Calculated properties

formula & space group & system & theory & result & expt. \\
\hline
cubic BaTiO3 & Pm-3m & +1.2% biaxial strain in the (111) plane & rigid-ion Morse (force field) & volume 13.1 A^3/atom & unstrained BaTiO3 (Pm-3m): volume 12.87 Å³/atom (diffraction) \\
Bi2Se3 & - & sheet & HSE06@PBE & ionisation energy 6.02 eV & - \\
ordered Sc$_{0.5}$Al$_{0.5}$N & P-6m2, hexagonal & +3% shear deformation between [1-100] and [0001] & LDA & calculated E$_g$^dir 1.897 eV & - \\
Cr3Si-type Mo$_3$Al & - & (001)-plane biaxial strain: -1.2% & GGA-PBEsol & volume 14.6 A^3/atom & - \\
tantalum nitride TaN & P6$_3$mc, hexagonal & - & r²SCAN & calculated energy band gap 0.00 eV & TaN (ε, hexagonal, P-62m): band gap 0 eV (a metal, no gap) \\
indium gallium arsenide In$_5$GaAs$_6$ & P-4m2, tetragonal & P = 1.5 GPa & r²SCAN & cell parameter a 4.232 Å; unit cell dimension c 17.99 Å; crystallographic density D$_x$ 5.635 g/cm^3; nearest-neighbor distance averaged over all atoms 2.583 Å; minimum first-shell coordination distance d$_{min}$ of In 2.613 Å; maximum distance from In to its first-shell neighbors 2.619 Å & - \\
ordered Cd$_{0.4}$Zn$_{0.6}$O & R3m, rhombohedral & +3% biaxial strain parallel to (10-10), zero out-of-plane strain & CHGNet 0.3.0+D3(BJ) (machine-learned potential) & energy difference ΔE with respect to the unstrained lattice 19.33 meV/atom; average in-plane normal stress (+ tensile, − compressive) 7.002 GPa & - \\
ordered Al$_{0.5}$Ga$_{1.5}$O$_3$ & Cm, monoclinic & - & GGA-PBEsol & calculated energy band gap 2.72 eV & Al0.5Ga1.5O3 (alloy, monoclinic beta, C2/m): band gap 5.15 eV (film, XPS energy loss onset) \\